Calculated properties

Our DFT code (PBE-D3) gives HF assisted by trifluoroacetic acid at T = 180 °C and P = 1000 Pa (remark: the pressure is the additive's, beside 1,000 Pa of HF) a nitride etch rate via the additive pathway normalized to the total nitride etch rate of 0.90, a transition state energy on oxide with the additive of 0.03 eV, a log10 of the nitride etching rate in nm min⁻¹ of 0.51 and a log (base 10) of the selectivity factor for nitride of 5.32.
r2SCAN gives tetragonal LiSr2CuO4 (101) [I4/mmm] (different surface termination) (remark: may be polar) a surface energy per unit area of 1.06 J m⁻².
r²SCAN+rVV10 with independent particles and HSE06's gap, at 589 nm predicts that orthorhombic Ba2CuO2I [Pmmn] (gap: HSE06, wavelength: 589, thickness: 500) has a sub-direct-gap refractive index n(589 nm) of 1.93 and a Δn at 589 nm (for hν < direct E_g) of 0.070.
In the lab, NbSe2 (P63/mmc) shows a band gap of 0 eV (a metal, no gap). optB86b-vdW gives 2H-niobium(IV) selenide a calculated electronic band gap of 0.00 eV.
r²SCAN+rVV10 predicts that cubic ScMgAu2 (331) [Fm-3m] has a surface energy per unit area of 1.44 J m⁻².
r2SCAN gives a neutral O monovacancy (V_O) in orthorhombic aluminum orthoarsenate [Cmmm] (O-rich) a defect formation enthalpy ΔH_f of 4.09 eV.
PBE-D3(BJ) predicts that CAN-AlPO4 (324 K, 1 bar) has a ΔE vs. quartz of 10.4 kJ/mol per T.
HSE06 gives beta-anhydrous magnesium sulfate a calculated direct band gap of 7.95 eV.
PBE gives monoclinic Cs3Cu4Se4 (001) [C2/m] a work function φ of 1.80 eV.
VASP (PBEsol with hybrid band edges) predicts that gallium-doped GeO2 with a dopant concentration of 10^15 cm⁻³, annealed at 1000 °C after growth at 1000 °C, an anion share of 1 and a hydrogen partial pressure of 10^0 bar (remark: hydrogen from H2 or its compound with the anion, whichever gives it the lower chemical potential) has an acceptor ionization energy of 0.178 eV.
r²SCAN+rVV10 gives the (130) surface of ZrNiH [Cmcm] (no spin) a surface energy per unit area of 1.81 J m⁻².
r²SCAN+rVV10 predicts that Zr6CCl12 [R-3] has an energy above the convex hull of competing phases of 45 meV/atom.
PBE predicts that rhombohedral Li3Ca3Zn2P2 [R3m] has a magnetic moment of 0.00 μ_B/atom.
HSE06 predicts that antiperovskite K3OI has a calculated direct band gap of 2.37 eV.
VASP (PBEsol with hybrid band edges) gives SnSe, doped with 10^17 cm⁻³ Li, grown at 700 °C with anion share 1 a log₁₀(p/cm⁻³) of 19.75 and a common logarithm of the compensating charge per cubic centimetre of 15.94.
VASP (PBEsol with hybrid band edges) gives GaSb, doped with 10^20.1 cm⁻³ Be, grown at 700 °C with anion share 0.56 (remark: in holes, at the solubility limit) a base-10 logarithm of the doping limit per cm³ of 19.93.